Calculations on the (010) surface of orthorhombic Sr2HfTe4 (Pbam) (13.1 Å thick film) with DFT-HSE06 yield a theoretical smallest valence-to-conduction band gap at the same k-point of 1.446 eV.

Calculations on the (311) surface of cubic Cu2O (cuprous oxide) (Pn-3m) (6.4 Å thick film) with HISS yield a theoretical smallest valence-to-conduction band gap at the same k-point of 2.402 eV. As measured, bulk Cu2O (Pn-3m) has a band gap of 2.17 eV (0 K, direct).

With EV93, we obtain for the (110) surface of Cu2SiS3 (Cmc21) (5.4 Å film) a theoretical smallest valence-to-conduction band gap at the same k-point of 1.368 eV. Experimentally, bulk Cu2SiS3 (Cc) has a band gap of 2.56 eV (powder).

With DFT-HSE06, we obtain for the (11-20) surface of trigonal RaSr2S3 (P-3m1) (8.7 Å thick film) a theoretical smallest valence-to-conduction band gap at the same k-point of 2.979 eV.

Calculations on the (100) surface of orthorhombic LaCuS2 (Pnma) (7.2 Å thick film) with DFT-HSE06 yield a theoretical smallest valence-to-conduction band gap at the same k-point of 2.944 eV.

Calculations on the (100) surface of NaAgF2 (C2/m) (10.9 Å film) with DFT-HSE06 yield a theoretical smallest valence-to-conduction band gap at the same k-point of 3.989 eV.

With DFT (LDA), we obtain for a (010)-oriented slab of Tl4InI5 (~10 Å thick, outermost In replaced by Au) a theoretical smallest valence-to-conduction band gap at the same k-point of 1.294 eV.

Calculations on rhombohedral Cs3Rb2CuSb2 (R-3m) with DFT-HSE06 yield a theoretical smallest valence-to-conduction band gap at the same k-point of 1.813 eV.

Calculations on the (110) surface of cubic Ba2AuP (Fm-3m) (8.3 Å thick film) with DFT-HSE06 yield a theoretical smallest valence-to-conduction band gap at the same k-point of 0.738 eV.

With HSE12, we obtain for a sheet of Sn3Ge2Se10 (C2/m) (2 layers) a theoretical smallest valence-to-conduction band gap at the same k-point of 1.111 eV.

With r2SCAN+D3(BJ), we obtain for the (0001) surface of Sn2Se3 (R-3c) (6.5 Å film) a theoretical smallest valence-to-conduction band gap at the same k-point of 0.923 eV.

Calculations on the (100) surface of tetragonal GaAs (gallium arsenide) (P4_2/mnm) (13.8 Å thick film) with DFT-PBEsol yield a theoretical smallest valence-to-conduction band gap at the same k-point of 0.883 eV. When bulk GaAs (zincblende, F-43m) is measured, the band gap is 1.42 eV (300 K, spectroscopic ellipsometry).